Computed values

KCrS2 [R3m], zinc-for-chromium substitution, site fraction 1/7 by HSE06 → computed largest spacing between adjacent energy levels near the Fermi level 2.383 eV, computed energy gap between occupied and unoccupied states 0.000 eV, total magnetization of the cell 17 Bohr magnetons, largest atomic spin magnetic moment 3.101 Bohr magnetons
ScInAlN3 [C2/c] by M11 → computed largest spacing between adjacent energy levels near the Fermi level 8.213 eV, computed energy gap between occupied and unoccupied states 8.213 eV
rutile GeO2 [P42/mnm] by evGW0@r2SCAN → computed largest spacing between adjacent energy levels near the Fermi level 4.550 eV, computed energy gap between occupied and unoccupied states 4.550 eV; vs experiment: band gap 4.68 eV (rutile, 10 K, optical absorption)
PbBiPO5 [P-1] by DD-r2SCANH → computed largest spacing between adjacent energy levels near the Fermi level 5.745 eV, computed energy gap between occupied and unoccupied states 5.745 eV
CaF2 [Fm-3m], Bi substituting for Ca, 1 in 16 by PBEsol → computed largest spacing between adjacent energy levels near the Fermi level 5.575 eV, computed energy gap between occupied and unoccupied states 0.000 eV; vs experiment: undoped CaF2 (fluorite, Fm-3m): band gap 12.11 eV (298 K)
Mg6NiO8 [Fm-3m], neutral missing magnesium atom, 30-atom simulation cell by MS0 → computed largest spacing between adjacent energy levels near the Fermi level 1.457 eV, computed energy gap between occupied and unoccupied states 0.000 eV
CaSb2S4 [P1], neutral missing sulfur atom (site 5 of 8), 28-atom simulation cell by DD-r2SCANH → computed largest spacing between adjacent energy levels near the Fermi level 2.067 eV, computed energy gap between occupied and unoccupied states 2.067 eV
Ag2CdSiS4 [Pmn21], Zn substituting for Ag, 1 in 8 by HSE06 → computed largest spacing between adjacent energy levels near the Fermi level 1.987 eV, computed energy gap between occupied and unoccupied states 0.000 eV; vs experiment: undoped Ag2CdSiS4 (Pmn21): band gap 2.56 eV (powder, diffuse reflectance)